Calculated properties

formula; symmetry; system; theory; remark; result; measured
wurtzite CdS; #186; -; Stillinger-Weber (force field); -; bulk modulus B 61 GPa; bulk modulus = 62.7 GPa (greenockite, single crystal, 298 K, adiabatic)
In4NAs2Sb; Pmm2; -; LAK; -; DOS within ~0.4 eV of EF 0.102 states/eV per atom; -
(11-20) ordered CdSe0.5Te0.5 surface; #156; film thickness 6.7 Å; HSE06@PBE; -; calculated band-gap energy 2.38 eV; -
CoAg3Al6; #156; Ge_Al center (next to 1 Co), substituted fraction x = 1/18; DFT (PBE); -; DOS within ~0.4 eV of EF 0.289 states/eV per atom; -
ordered In0.25Ga0.75Sb; #215; -; DFT (PBE); -; cell volume per atom 31.6 Å³ per atom; -
Sr2HfTiO6; #87; -; LDA+U; -; cell volume per atom 12.4 Å³ per atom; -
ZnO; #136; Cu_Zn center, Cu doping level: 25%; HSEsol; -; "calculated max. energy gap near EF 1.464 eV; calculated highest occupied to lowest unoccupied eigenvalue gap 1.464 eV; net spin magnetic moment per cell 0.999 μ_B; largest local spin magnetic moment μ_spin 0.806 μ_B"; undoped ZnO (phase not stated): band gap = 3.35 eV (bulk, listed as optical band gap)
(0 1 0) TiNbB2 surface; #38; film thickness 4.9 Å; r2SCAN+rVV10+SOC; doubtful: it includes the strain energy of another functional's geometry; surface energy σ 4.01 J/m2; -
(0 0 1) Ta2NbSi6 surface; #21; film thickness 13.2 Å; DFT (PBEsol); -; workfunction 4.29 eV; -
Zn7CdS4Se3Te; #6; -; DFT (PBE); -; "mean interatomic distance between cadmium and its 4 nearest neighbouring atoms 2.551 Å; mean interatomic distance between zinc and its 4 nearest neighbouring atoms 2.464 Å"; -
(0 1 0) InSc2BN4 surface; #8; film thickness 6.9 Å; DFT (PBEsol); -; "average nearest-neighbor distance 1.755 Å; extent of the slab's atomic coordinates along the surface normal 6.184 Å; shortest nearest-neighbor distance 1.456 Å"; -
(1 1 0) bcc Mo surface; -; film thickness 6.7 Å; PW91; -; workfunction 4.72 eV; work function = 4.95 eV ((110) face)
LaCu2InO4; #12; N_O center (2-fold site), +2% biaxial strain in the (001) plane (indexed on the ordered cell), 25% N doping; DFT (PBE); -; "calculated max. energy gap near EF 0.768 eV; calculated highest occupied to lowest unoccupied eigenvalue gap 0.000 eV"; -
TiZnTe4; #10; V_Te^× center (4-fold site), 24-atom supercell; r2SCAN meta-GGA; -; DOS within ~0.4 eV of EF 0.425 states/eV per atom; -
BiGaO3; #155; -; SevenNet-0 (machine-learned potential); -; cell volume per atom 13.3 Å³ per atom; -
SnBiSbTe4; R3m; sheet, 1 layer; rev-vdW-DF2; -; electron affinity 4.52 eV; -
(0 1 0) TaNbO5 surface; #11; film thickness 3.8 Å; DFT (PBEsol); -; electron affinity 3.99 eV; -
zinc-blende InN; -; Si_In center, substituted fraction x = 1/16; r2SCAN meta-GGA; -; "lattice constant a 4.956 Å; mean distance between the dopant and its 4 nearest neighbours 1.797 Å; volume change per atom -2.901 %"; -
CdZn3S4; -; (11-20) film, about 8 Å thick (on the ordered crystal's own axes), with Se for the outermost S; PBE+D3; -; ionization energy 6.13 eV; -
ordered AlP0.8As0.2; #8; V_Al^× center (next to 1 As and 3 P), 30-atom supercell; SCAN; -; "net spin magnetic moment per cell 3 μ_B; largest local spin magnetic moment μ_spin 0.309 μ_B"; -
(11-20) ZrSiC2 surface; #160; film thickness 9.9 Å; revPBE; doubtful: it includes the strain energy of another functional's geometry; surface energy σ 0.98 J/m2; -
InGa2PAs2; P3m1; S substituting for As (next to 1 Ga and 3 In), 5.56% S; DFT (PBE); -; "lattice constant a 4.117 Å; c lattice constant 10.09 Å; mean distance between the dopant and its 4 nearest neighbours 2.590 Å; volume change per atom 0.120 %"; -
CeZrO2S2; #160; -; PBE+D3(BJ); -; "arithmetic mean of the Voigt and Reuss shear moduli 21.32 GPa; Hill Young's modulus EH 56.09 GPa; C11 137.1 GPa; C12 39.38 GPa; C13 26.25 GPa"; -
Sn3S3Te2Se; -; two-dimensional crystal; DFT (PBE); doubtful; ionization energy 5.79 eV; -
BAs; P63/mmc; sheet, 4 layers; DFT-LDA; doubtful; workfunction 5.19 eV; -
Sn4TeS3Se4; #156; two-dimensional crystal, 1 ML; PBE+D3(BJ); -; electron band mass 0.32 m_e; -
Mn2CoZnF8; #10; -; SevenNet-0 (machine-learned potential); -; bulk modulus B 87 GPa; -
(11-20) ScCu2InO4 surface; #164; film thickness 8.1 Å; WC; -; ionization energy 4.20 eV; -
3R-MoS2; R3m; -; rSCAN; -; electron band mass 0.61 m_e; MoS2 (P63/mmc): electron mass = 0.85 m_e (approximate, electron-doped surface layer, density of order 1e13 cm-2, ARPES)
CoCuAl; #156; -; DFT (PBE); -; "C12 102.6 GPa; C13 76.18 GPa; C33 255.7 GPa; C44 51.07 GPa; largest local spin magnetic moment μ_spin 1.136 μ_B; Voigt-Reuss-Hill Poisson ratio ν_VRH 0.320"; -
GePbN2O; Cm; -; DFT (PBEsol); -; mean interatomic distance between lead and its 4 nearest neighbouring atoms 2.123 Å; -
Ga3AsP2O12; #5; -; DFT (PBEsol); -; formation energy -1.96 eV/atom; -